Calculated properties

LaGaO3 in Imma, -1.5% uniaxial strain along [001] by PBE+D3 → cell volume per atom 12.0 A^3/atom [experiment: unstrained LaGaO3 (Pnma): volume = 11.74 Å³/atom (diffraction)]
Ag3In2Sn in P4/mmm by MACE-MPA-0 (machine-learned potential) → cell volume per atom 21.7 A^3/atom
RuCo2Si6 in Immm by DFT-PBE → cell volume per atom 13.6 A^3/atom
Ni8GeSi7 in Cm by MACE-MPA-0 (machine-learned potential) → cell volume per atom 12.3 A^3/atom
NbP in I4_1md by DFT-PBE → cell volume per atom 16.0 A^3/atom
YLuSi2O7 in C2/m, -1% biaxial strain in the (100) plane by DFT-PBEsol → cell volume per atom 12.6 A^3/atom
MnAg in Pm-3m by SevenNet-l3i5 (machine-learned potential) (remark: not the ground state) → cell volume per atom 16.5 A^3/atom
half-Heusler ScPtSb in F-43m by AM05 → cell volume per atom 20.9 A^3/atom